Crystal	Space group	System	Theory	Remark	Result	experimental value
B4PAsSb2	R3m, no. 160	-	PET-OMAD-S+D3(BJ) (machine-learned potential)	-	stiffness matrix element C44 80.72 GPa; Poisson's ratio νH in the Hill approximation 0.222; hardness (Vickers, empirical estimate) 13.06 GPa; speed of sound (longitudinal, polycrystalline) 6.615 km s⁻¹; polycrystalline transverse sound velocity 3.956 km s⁻¹; θD from the mean sound velocity 531.5 K	-
MgGe3S2Se2	R-3m, no. 166	-	r²SCAN+SOC	-	atomic volume 20.6 Å3/atom	-
InAl2AsP2	P3m1, no. 156	-	GW (G₀W₀@r²SCAN)	-	calculated energy gap 2.18 eV	-
hexagonal ZrO	-	uniaxial strain ε = -0.8% along [1-100]	PET-MAD-S 1.6 (machine-learned potential)	-	strain energy 0.689 meV atom⁻¹; tension-positive uniaxial stress -2.188 GPa	-
Ti3C2N	I4/mmm, no. 139	-	r²SCAN	-	compression modulus 275 GPa	-
In5AlAs3P3	P3m1, no. 156	-	r²SCAN+rVV10	-	atomic volume 25.9 Å3/atom	-
LuRhPtAu	Pmmm, no. 47	-	PET-MAD-S 1.6 (machine-learned potential)	-	polycrystalline shear modulus in the Voigt-Reuss-Hill approximation 69.11 GPa; E_Hill 181.5 GPa; Poisson's ratio νH in the Hill approximation 0.313; speed of sound (longitudinal, polycrystalline) 3.917 km s⁻¹; polycrystalline transverse sound velocity 2.044 km s⁻¹; θD from the mean sound velocity 265.8 K	-
Bi2STeBr2	P3m1, no. 156	-	LDA	-	electron effective mass 1.42 m₀	-
Ca2AsSb2	Immm, no. 71	-	GGA-PBEsol	-	E_form -0.79 eV per atom	-
In2Ga2AlAs5	I-4m2, no. 119	-	HSE	-	wavenumber of the lowest-lying optical phonon at the Brillouin zone centre (negative if imaginary) 50.57 cm⁻¹	-
Rh2Pd3	I4/mmm, no. 139	-	GGA-PBEsol	-	atomic volume 14.1 Å3/atom	-
PtZn2In	I-4m2	-	SevenNet-0 (machine-learned potential)	-	stiffness matrix element C11 113.6 GPa; stiffness matrix element C12 102.5 GPa; stiffness matrix element C13 111.9 GPa; stiffness matrix element C33 186.8 GPa; stiffness matrix element C44 15.42 GPa	-
CsClF2	C2/m, no. 12	-	HSE	-	calculated energy gap 5.63 eV	-
MgCd7SSe7	P3m1, no. 156	under biaxial strain of -1.5% in the (0001) plane, other dimensions fixed	GGA-PBEsol	without LO-TO splitting	maximum zone-center phonon frequency (no LO-TO splitting) 312 cm⁻¹	-
Mo2ReSSe5	Cm, no. 8	biaxial ε∥ = -2.4%, (001) plane	LDA	-	average DOS within approximately ±0.2 eV of the Fermi level 0.420 states/eV per atom	-
Bi4O7	P-1, no. 2	biaxial ε∥ = +1%, (001) plane	GW (G₀W₀@r²SCAN)	-	calculated energy gap 2.33 eV	unstrained Bi4O7 (P-1): band gap = 1.89 eV (optical gap quoted from earlier work)
Rb2H2SSe	Pm, no. 6	-	SevenNet-l3i5 (machine-learned potential)	-	wavenumber of the lowest-lying optical phonon at the Brillouin zone centre (negative if imaginary) 28.32 cm⁻¹	-
CoIr5	P4/mmm, no. 123	-	r²SCAN	-	average DOS within approximately ±0.2 eV of the Fermi level 0.985 states/eV per atom; spin polarisation near the Fermi level -7.12 %; largest on-site spin moment 1.885 μB	-
CaAuSi	P4/nmm, no. 129	-	GAM	-	atomic volume 21.7 Å3/atom	-
AgNiIn2Bi2	F222, no. 22	-	LAK	doubtful: it includes the strain energy of another functional's geometry	E_form 0.25 eV per atom	-
HfPd2	Immm, no. 71	in the unit cell of TaPd2	LDA	-	average DOS within approximately ±0.2 eV of the Fermi level 0.543 states/eV per atom; average band velocity magnitude at EF 4.741 10⁵ m/s	-
Ba2CdSe2F2	P-4m2, no. 115	-	r²SCAN	-	electron effective mass 0.33 m₀	-
K2HfCl2I4	C2/m, no. 12	-	PBE0	-	atomic volume 39.1 Å3/atom	-
ZrTiMoPd	F-43m, no. 216	in the unit cell of ZrTiMoCu	r²SCAN	-	electrical resistivity at 300 K 11.4 micro-ohm cm	-
LiAlC	F-43m	-	PET-OMat-S+D3(BJ) (machine-learned potential)	-	E_form -0.23 eV per atom	-
Hf2TiN2	R3m, no. 160	in the unit cell of Hf2ZrN2	r²SCAN	-	calculated energy gap 0.00 eV	-
TaTi3Si2Ge2	Pm, no. 6	-	r²SCAN	-	average of the 7 shortest interatomic distances from the Ta site 2.669 angstrom	-
BiGaO3	R3c, no. 161	-	r²SCAN	-	E_form -1.68 eV per atom	-
Ra2ZnSeO6	Fm-3m	-	r²SCAN	-	wavenumber of the lowest-lying optical phonon at the Brillouin zone centre (negative if imaginary) 59.58 cm⁻¹	-
AlTe	I4/mcm, no. 140	-	r²SCAN	-	E_form -0.17 eV per atom	-
CTe2	Pa-3, no. 205	-	rev-vdW-DF2	doubtful: the differences between the cells may be largely numerical noise or rounding; without LO-TO splitting	maximum zone-center phonon frequency (no LO-TO splitting) 1160 cm⁻¹	-
Ga2Al5As2Sb5	R3m, no. 160	uniaxial strain ε = +2.4% along [0001]	LDA	-	strain energy 4.929 meV atom⁻¹; tension-positive uniaxial stress 2.475 GPa	-